Computed values

[DFT-PBEsol] YNbFe4 in F-43m: atomic volume = 14 Å³/atom
[PET-OMat-S (machine-learned potential)] orthorhombic NiAs (nickel monoarsenide) in Cmc2_1 (remark: doubtful): atomic volume = 14 Å³/atom; vs experimental value: volume 14.27 Å³/atom (diffraction)
[rVV10] rock-salt tin(II) sulfide in Fm-3m: atomic volume = 26 Å³/atom; vs experimental value: volume 24.39 Å³/atom (diffraction)
[BKS (force field)] orthorhombic SiO2 (silicon dioxide) in P2_12_12_1: atomic volume = 13 Å³/atom; vs experimental value: volume 15.57 Å³/atom (diffraction)
[DFT-PBE] alpha-alane (aluminium hydride), pressure: 3 GPa: atomic volume = 8 Å³/atom; vs experimental value: AlH3 (Pnnm) at ambient pressure: volume 9.52 Å³/atom (293 K, diffraction)
[MEAM (force field)] trigonal Fe2Ni intermetallic in P-3m1, (10-10) biaxial strain, ε = +1.5%: atomic volume = 12 Å³/atom
[rigid-ion Morse (force field)] orthorhombic ordered Mg0.5Zn0.5O in Pmc2_1, uniaxially strained by +3% along [100]: atomic volume = 12 Å³/atom
[MACE-MPA-0 (machine-learned potential)] Eu3CdO4 in Pm-3m: atomic volume = 16 Å³/atom
[DFT-PBEsol] K3LaBr6 in Fm-3m: atomic volume = 42 Å³/atom
[PET-MAD-S 1.6 (machine-learned potential)] orthorhombic BaO2 (barium dioxide) in Pnma, pressure: 3 GPa: atomic volume = 16 Å³/atom; vs experimental value: BaO2 (I4/mmm) at ambient pressure: volume 16.52 Å³/atom (diffraction)
[GFN1-xTB (tight binding)] orthorhombic ordered AlP0.25As0.75 in Pmm2, (001) biaxial strain, ε = +1%: atomic volume = 22 Å³/atom
[DFT (LDA)] trigonal Ti2Si3C5 in P3m1, uniaxially strained by -1% along [0001]: atomic volume = 11 Å³/atom
[DFT-PBEsol] β-pyrochlore RbOs2O6: atomic volume = 14 Å³/atom; vs experimental value: volume 14.34 Å³/atom (2 K, diffraction)
[DFT-r2SCAN] monoclinic ordered Ge0.3Si0.7 in Cm: atomic volume = 21 Å³/atom
[rigid-ion Morse (force field)] ilmenite nickel titanium oxide in R-3, (0001) biaxial strain, ε = -2.4%: atomic volume = 10 Å³/atom; vs experimental value: unstrained NiTiO3 (R-3): volume 10.08 Å³/atom (diffraction)
[DFT (LDA)] trigonal SrNbSbS6 in P312, uniaxially strained by -3% along [0001]: atomic volume = 24 Å³/atom